{"formula": "Ag3Au2In5Se10", "sg": "P1, #1", "xc": "r2SCAN+rVV10", "calculated E_g [eV]": 0.99}
{"formula": "NpRh2Sn", "sg": "Fm-3m", "xc": "DFT (r2SCAN)", "net spin moment [μB/atom]": 0.00}
{"formula": "Li4IrGa2", "sg": "I4/mcm", "case": "no spin", "xc": "DFT (r2SCAN)", "V/N [Å^3/atom]": 18.8}
{"formula": "Li3Ti2O5", "sg": "Cm", "xc": "r2SCAN+U", "V/N [Å^3/atom]": 8.9}
{"formula": "Co2Ge3O8", "sg": "R-3m, #166", "xc": "r2SCAN+U", "enthalpy of formation [eV atom⁻¹]": -1.64}
{"formula": "TaMoO4", "sg": "P-421m", "xc": "r2SCAN+U", "volumetric mass density [g/cm^3]": 7.85, "decomposition energy (negative if stable) [meV/atom]": -59}
{"formula": "Na3SrMnO5", "sg": "P1", "xc": "DFT (r2SCAN)", "net spin moment [μB/atom]": 0.00}
{"formula": "Li5Mn3P4", "sg": "P-42m", "xc": "DFT (r2SCAN)", "V/N [Å^3/atom]": 16.2}
{"formula": "Mg2(BH4)F3", "sg": "R-3", "case": "orbitals: B F H Mg", "xc": "r2SCAN+rVV10", "Mg s-projected share of the lowest unoccupied states of the isolated monolayer [%]": 74}
{"formula": "CaAu2", "sg": "Imma, #74", "xc": "DFT-PBE", "volumetric mass density [g/cm^3]": 10.43, "decomposition energy (negative if stable) [meV/atom]": -44, "cohesive energy [eV atom⁻¹]": 3.39, "total DOS at the Fermi energy [per eV per atom]": 0.32}
{"formula": "TlAlCrF7", "sg": "P-1", "xc": "r2SCAN+rVV10", "remark": "the magnetic order is undecided", "net spin moment [μB/atom]": 0.30}
{"formula": "RbNbF6", "sg": "P42/mmc, #131", "xc": "DFT-PBE", "net spin moment [μB/atom]": 0.00}
{"formula": "CuAuF5", "sg": "P-1, #2", "xc": "DFT (r2SCAN)", "volumetric mass density [g/cm^3]": 6.17, "decomposition energy (negative if stable) [meV/atom]": -2, "cohesive energy [eV atom⁻¹]": 3.14}
{"formula": "LiBeP", "sg": "Pnma, #62", "experimental value": "LiBeP (P4/nmm): volume 13.15 Å³/atom (diffraction)", "xc": "LAK", "V/N [Å^3/atom]": 12.5}
{"formula": "Cs3Pb3Bi", "sg": "P21/m, #11", "xc": "DFT (r2SCAN)", "net spin moment [μB/atom]": 0.00}
{"formula": "PON", "sg": "C2, #5", "xc": "DFT-PBE", "net spin moment [μB/atom]": 0.00}